Simulation summary

With DFT-PBEsol, we obtain for MgZnO2 [Cm] (Cm order with 50% unlike pairs) a theoretical band gap of 1.84 eV. Experimentally, MgZnO2 (alloy, P63mc) has a band gap of 4.5 eV (film).
Calculations on Pb2SnSe3 [P-3m1] with HSEsol yield a theoretical band gap of 0.41 eV. Measurements on Pb2SnSe3 (alloy, Fm-3m) find a band gap of 0.1 eV (film, doped, 2 K, infrared Landau-level magneto-spectroscopy).
With HSE03, we obtain for MnSb2Se4 [C2/m] (spin-polarized, FM) a theoretical band gap of 0.95 eV. Experimentally, MnSb2Se4 (C2/m) has a band gap of 0.31 eV (powder, infrared diffuse reflectance).
With B3LYP, we obtain for Ga3PAs2 [Imm2] a theoretical band gap of 2.00 eV.
Calculations on HgMg2Se3 [P-3m1] with RPBE (remark: doubtful: the gap is so narrow that the bands may be crossed or inverted) yield a theoretical band gap of 0.11 eV.
Calculations on HfTaCSn [Pmm2] (on the lattice of GeTaCSn) with optB88-vdW yield a theoretical band gap of 0.00 eV.
With LDA (VWN), we obtain for a nanosheet of PtSSe a theoretical band gap of 1.47 eV.
With DFT-PBEsol, we obtain for a nanosheet of PbSnI4 a theoretical band gap of 2.04 eV.
Calculations on K4NiPdAs4 [C2/m] with DFT-PBEsol yield a theoretical band gap of 0.26 eV.
Calculations on LaBiTi2O6 [P4/mmm] (at p = 12 GPa) with LDA (VWN) yield a theoretical band gap of 0.00 eV.
Calculations on MgCoAu [Amm2] (at p = 10 GPa) with DFT-r2SCAN yield a theoretical band gap of 0.00 eV.
With DFT-PBE, we obtain for Pb2LaNbO6 [Fm-3m] (lattice parameters set to Ba2LaNbO6 values) a theoretical band gap of 1.68 eV.
Calculations on SnPbSTe [R3m] (at 6 GPa) with HSE06@PBE (remark: doubtful: the step to a band edge, which was taken from another method's bands, may not hold here) yield a theoretical band gap of 0.00 eV.
Calculations on Pd3Zn [R-3m] (lattice parameters set to Cu3Zn values) with DFT (LDA) yield a theoretical band gap of 0.00 eV.
With DFT-PBEsol, we obtain for HfGeO4 [I41/a] (-1.5% biaxial strain in the (001) plane) a theoretical band gap of 4.38 eV.
With rev-vdW-DF2, we obtain for CdSnZnO3 [P4mm] a theoretical band gap of 0.00 eV.
With r2SCAN+D3(BJ), we obtain for silicon diselenide (SiSe2) [Ibam] a theoretical band gap of 2.06 eV. Experimentally, SiSe2 (phase not stated) has a band gap of 2.4 eV.
Calculations on TaNbO5 [Pm] with HSE06@PBE yield a theoretical band gap of 3.64 eV.
Calculations on 2H-SiC [P63mc] with WC yield a theoretical band gap of 2.16 eV. As measured, SiC (P63mc) has a band gap of 3.2 eV (2H).
With HSE06@PBE, we obtain for Be2ZnF6 [C222] a theoretical band gap of 8.40 eV.
Calculations on Na2MgSiO4 [C222_1] (lattice parameters set to Na2CdSiO4 values) with DFT (LDA) yield a theoretical band gap of 3.10 eV.
With DFT-HSE06, we obtain for Hf2ZrTiO8 [P-42m] ((001) plane strained biaxially by -1.5%) a theoretical band gap of 5.14 eV.
Calculations on ScZnAlO4 [R3m] ((0001) plane strained biaxially by -1%) with DFT-PBE yield a theoretical band gap of 3.28 eV.
With DFT-PBE, we obtain for K3Cl2Br [P-6m2] a theoretical band gap of 4.34 eV.